First-principles data

TaTi$_2$Co$_9$ (space group P$\bar{3}$m1) | MACE-MPA-0 (machine-learned potential) | E$_f$: -0.26 eV/atom
Cr2Co (space group Fd-3m), -1.5% biaxial strain in the (111) plane, other dimensions held | HSE06 hybrid DFT | ΔE vs. the undeformed cell: 9.981 meV per atom | average of the two in-plane principal stresses (tension taken as positive): -9.947 GPa
NbFe$_2$Ni (space group P4/mmm), 2.5 GPa | r2SCAN meta-GGA (remark: without LO-TO splitting) | top zone-centre optical mode: 289 cm^-1
TiZrTa2Si2 (space group I4mm) | HSE06 hybrid DFT | electronic density of states near the Fermi level (within about 0.2 eV): 0.363 states/eV per atom
BaZn$_2$Al (space group R$\bar{3}$m) | DFT (PBEsol) | lowest optical-branch frequency at the BZ center (negative for an imaginary mode): 78.59 cm^-1 | phonon-induced electrical resistivity parallel to the basal plane at 300 K: 30.40 uOhm cm | phonon-induced electrical resistivity in the c direction at 300 K: 73.06 uOhm cm | λ$_e$-ph: 0.783 | electronic mean free path ℓ at 300 K: 4.008 nm
V$_2$Ag$_2$C (space group R$\bar{3}$m) | HSE06 hybrid DFT | bulk modulus B$_0$: 125 GPa
zinc-blende BP, (111) biaxial strain, ε = -2.4% | GFN1-xTB (tight binding) | mean atomic volume: 11.5 A^3/atom; vs observed: unstrained BP (F-43m): volume = 11.77 Å³/atom (diffraction)
LiGaSi$_2$O$_6$ (space group C222) | DFT (PBEsol) | E$_f$: -2.57 eV/atom
KZrO$_3$ (space group C2/m) | HSEsol+SOC (remark: doubtful) | m$_h$* (harmonic average over directions): 2.573 mₑ
Ga$_3$Al$_2$P$_2$Bi$_3$ (space group R3m) | AM05 (remark: doubtful: it includes the strain energy of another functional's geometry) | E$_f$: -0.05 eV/atom
Y$_2$SbTe (space group C2/m) | r2SCAN meta-GGA | a: 6.192 Å | unit-cell parameter b: 6.177 Å | c-axis lattice parameter: 6.180 Å | crystallographic density D$_x$: 6.002 g/cm³ | ⟨d$_{NN}$⟩: 3.088 Å | mean separation ⟨d⟩ between tellurium and its 6 closest neighbors: 3.091 Å
LaYO$_2$ (space group R$\bar{3}$m) | DFT-LDA | E$_f$: -3.07 eV/atom
Rb2PdF3Br (space group Amm2) | AM05 | E$_f$: -2.02 eV/atom
BeS (space group P$\bar{3}$m1), (0001)-plane biaxial strain: -3%, cell clamped out of plane | PBEsol+D3(BJ) | computed minimum direct band gap: 4.746 eV
Sr3AsBr3 (space group Pm-3m) | GLLB-SC | effective mass of electrons: 0.46 mₑ
BaSi$_2$ (space group P6/mmm), (11$\bar{2}$0) biaxial strain, ε = -1% | r2SCAN meta-GGA | computed band gap: 0.00 eV; vs observed: unstrained BaSi2 (orthorhombic BaSi2 type, Pnma): band gap = 1.3 eV (300 K, indirect)